Calculated properties

Ta3ZnN in Cmcm, at 6 GPa | r²SCAN+SOC | DOS within ~0.2 eV of E_F 0.314 states/eV per atom
monoclinic CdHgZn2Te4 (cadmium mercury zinc telluride) in Pm, under biaxial strain of -2.4% in the (001) plane | hybrid DFT (HSE06) | longest Te–X distance (X = first-shell neighbor) 2.794 Å | strain component in the direction normal to (001) 2.192 %
Pt2SnSi2 in P63/mmc | r²SCAN+SOC | DOS within ~0.2 eV of E_F 0.261 states/eV per atom
monoclinic AlHfTi2N4 (aluminum hafnium titanium nitride) in P2/m, using the ScHfTi2N4 cell parameters | DFT (r2SCAN) | calculated E_g 0.00 eV
triclinic C15H26O3S in P1, 1.5 GPa | HSE06+D3(BJ) | calculated E_g 5.85 eV
C15 TiCo2 in Fd-3m | PET-OMat-S (machine-learned potential) | heat of formation -0.31 eV/atom
monoclinic Au8Zn2Ga intermetallic in C2/m | DFT (r2SCAN) | volume per atom 17.0 Å³/atom
monoclinic C2MgN2Se2 in P21/c | r²SCAN+D3(BJ) | mean distance d_avg of the 4 nearest atoms from the Mg site 2.371 Å
monoclinic Sc3Te2S2 in C2/m | DFT-PBEsol | volume per atom 23.9 Å³/atom
cubic Ag6PO5Br in F-43m | DFT-PBEsol | volume per atom 15.9 Å³/atom
rhombohedral Al2B3P4As in R3m, under biaxial strain of -2% in the (0001) plane | DFT (r2SCAN) | calculated E_g 0.29 eV
Na4Si3Ge in Pmm2, +1% biaxial strain in the (010) plane | TPSS | calculated E_g 0.00 eV
rhombohedral MnFeF6 (manganese iron fluoride) in R-3 | BLYP (remark: not the ground state) | DOS within ~0.2 eV of E_F 0.663 states/eV per atom | spin polarization around the Fermi energy -43.20 % | highest spin magnetic moment among all atomic sites 3.689 μB
Mg2AsP7 in P1, -3% uniaxial strain along [001], other dimensions held | DFT-PBEsol | energy difference ΔE with respect to the unstrained lattice 7.538 meV atom⁻¹ | σ (uniaxial, tension positive) -4.096 GPa
monoclinic Cd2Hg2ZnSe3S2 in Cm, +2% biaxial (100) strain at constant perpendicular cell length | GW (G₀W₀@r²SCAN) | calculated direct band gap 0.780 eV
Ba2BiTaO6 in R-3 | DD-RSH-CAM | calculated E_g 4.19 eV; vs observed: Ba2BiTaO6 (R-3): band gap = 3.2 eV (film, 40 nm, optical absorption)